First-principles data

| Compound | Space group | Method | Mean atomic volume [Å³ per atom] | experimental value |
|---|---|---|---|---|
| Al7 C3 N3 | P6_3mc | r2SCAN | 11.1 | volume 10.99 Å³/atom (diffraction) |
| SrYSc4Ga2Si2S2 | Cmcm | r2SCAN | 21.3 | - |
| N8 Zr7 | P-1 | r2SCAN | 12.7 | - |
| Ba1 O8 Sr2 V2 | R-3m | r2SCAN | 14.5 | - |
| Al1 B31 N32 | P-43m | HSE06 | 5.9 | - |
| Al1 In1 N2 Ti4 | Pmmn | r2SCAN | 13.7 | - |
| Be1 Zn3 | P6_3/mmc | r²SCAN+rVV10 | 12.5 | - |
| Li1 P1 Tc1 | P4/nmm | PBEsol | 15.2 | - |
| Co5Al3 | I4/mmm | r2SCAN | 11.4 | - |
| Bi1 Na1 S1 Te1 | F-43m | r²SCAN+rVV10 | 27.4 | - |
| O17 V7 Zn1 | P2 | r²SCAN+U | 14.8 | - |
| Al7 Li6 O14 | R-3 | r2SCAN | 8.3 | - |
| Cu3N | Pm-3m | r2SCAN | 13.6 | volume 13.87 Å³/atom (diffraction) |
| Ge4 Hf2 Sc1 Y2 | P2_1/c | r2SCAN | 20.7 | - |
| Bi4 Br2 Ge1 | R-3m | r²SCAN+D4 | 32.2 | - |
| As1 Ca3 La1 Se3 | I-43m | r²SCAN+rVV10 | 26.9 | - |
| La2 S10 Sr1 Y9 Zn2 | P4/nmm | r2SCAN | 23.0 | - |
| Bi3In5O12 | Ia-3d | r²SCANh | 14.4 | - |
| F1 O2 Sb1 | P2_1/c | r²SCAN+rVV10 | 12.1 | - |
| Na3TaO4 (sodium orthotantalate) | I-43m | HSE06 | 12.2 | - |
| Ba8Zr3Ta4O24 | R-3m | r2SCAN | 14.9 | - |
| P1 Pt8 Se7 | R3m | r2SCAN | 20.3 | - |
| B6 Fe23 | Cmmm | r2SCAN | 10.2 | B6 Fe23 (Fm-3m): volume 10.74 Å³/atom (diffraction) |
| In2 Mg1 Ni3 | P-3m1 | r2SCAN | 14.6 | - |